Calculated properties

At the HSE level, NiVAsO6 in Cc shows a theoretical band gap of 3.48 eV. According to r²SCAN, HgZn₃Se₂Te₂ in Pmm2 (under biaxial strain of +1% in the (001) plane) has a V/N of 27.4 Å^3/atom. At the GGA-PBEsol level, SrCu₂Ga in R3̄m (under uniaxial strain of +1% in the [0001] direction) shows a DOS near EF (about ±0.2 eV) of 0.478 states/eV per atom, an avg. Fermi velocity vF of 6.265 10⁵ m/s, an E_strained − E_unstrained of 0.501 meV per atom and a uniaxial normal stress (compression negative) of 0.890 GPa. At the r²SCAN level, zinc-blende AlP (biaxially strained by +2% in the (001) plane, cell otherwise fixed) shows an E_strained − E_unstrained of 9.919 meV per atom and a mean in-plane stress (negative in compression) of 3.795 GPa. According to GGA-PBEsol, B1 TbAs (uniaxial [110] strain of +1%, laterally clamped) has a DOS near EF (about ±0.2 eV) of 3.024 states/eV per atom, an avg. Fermi velocity vF of 0.473 10⁵ m/s, an electron spin polarization in an energy window around EF of -95.66 %, a maximum site-projected spin moment of 5.798 Bohr magnetons, an E_strained − E_unstrained of 0.788 meV per atom and a uniaxial normal stress (compression negative) of 1.407 GPa. Experiment gives unstrained TbAs (Fm-3m) an ordered moment of 7.7 μB (powder, for Tb, neutron diffraction). At the GGA-PBEsol level, Sc₆GaAlN₈ in P3m1 shows an effective mass of electrons of 0.52 m0. According to GGA-PBE, Ni₂AgSn in Fm3̄m (under biaxial strain of +3.6% in the (110) plane) has a DOS near EF (about ±0.2 eV) of 0.576 states/eV per atom and an avg. Fermi velocity vF of 6.042 10⁵ m/s. At the LDA level, Hf₃SnO₈ in Amm2 (under biaxial strain of +1.2% in the (001) plane) shows a distance from Sn to its farthest first-shell neighbor of 2.070 Å and an out-of-plane strain normal to (001) of -0.559 %. According to PET-MAD-S 1.6 (machine-learned potential), Li₅TaO₅ in C2/m (under uniaxial strain of +1.6% in the [100] direction) has a V/N of 9.8 Å^3/atom. At the GFN1-xTB (tight binding) level, B₅P₂As₂Sb in I4̄m2 (remark: without LO-TO splitting) shows a highest Γ-point phonon frequency of 755 cm⁻¹. At the LDA level, SnCdTe₂ in R3̄m (at 3 GPa) shows a theoretical band gap of 0.00 eV. According to PBE+U, Ag₂FeF₄ in P4₁22 has a net magnetic moment μ of 0.57 Bohr magnetons per atom. According to GGA-PBEsol, Zr₂InC MAX phase (under biaxial strain of -3% in the (0001) plane) has a DOS near EF (about ±0.2 eV) of 0.318 states/eV per atom, an E_strained − E_unstrained of 33.15 meV per atom and a mean in-plane stress (negative in compression) of -9.915 GPa. At the GGA-PBEsol level, BaCr₂Sb₂S in P4/mmm shows a net magnetic moment μ of 1.15 Bohr magnetons per atom. According to LDA, ordered Ge₀.₉Si₀.₁ in R3m has a theoretical band gap of 0.20 eV. At the SevenNet-0 (machine-learned potential) level, LuBiAl2O6 in R3 (+1.2% biaxial strain in the (0001) plane) shows an E_strained − E_unstrained of 3.767 meV per atom and a mean in-plane stress (negative in compression) of 4.682 GPa. At the WC level, Sr2MgB2O6 in C2/m (-1.5% biaxial strain in the (010) plane) shows an effective mass of electrons of 0.51 m0. At the r2SCAN+rVV10 level, Sc5SbSe2Te7 in P3m1 shows a ΔHf of -1.28 eV atom⁻¹. According to r²SCAN, ThTc₂Si₂ in I4/mmm (biaxially strained by +1.6% in the (001) plane, cell otherwise fixed) (remark: doubtful) has an E_strained − E_unstrained of 9.480 meV per atom. At the r²SCAN level, a freestanding sheet of ZrPI (under an in-plane biaxial strain of +1%) shows a harmonic average of the effective mass of holes over crystal directions of 2.217 m0, an E_strained − E_unstrained of 1.931 meV per atom and an average in-plane stress (tensile positive) of 0.685 N/m. According to GGA-PBE, MgZn5O6 in Cm (+1.2% uniaxial strain along [001]) has an a of 11.95 Å, a b-axis lattice constant of 3.281 Å, a c of 7.854 Å, a D_calc of 4.988 g/cc, an average nearest-neighbor distance of 1.999 Å and a d_min(O–first shell) of 1.982 Å. At the r²SCAN level, Mn6InGaC2 in Fm-3m (spins ferromagnetic) shows a net magnetic moment μ of 1.95 Bohr magnetons per atom. At the PBE+D3(BJ) level, WMoS3Se in P3m1 (-1.5% uniaxial strain along [0001]) (remark: without LO-TO splitting) shows a highest Γ-point phonon frequency of 462 cm⁻¹. At the GGA-PBE level, AgCu2Sn in F-43m shows a V/N of 16.4 Å^3/atom.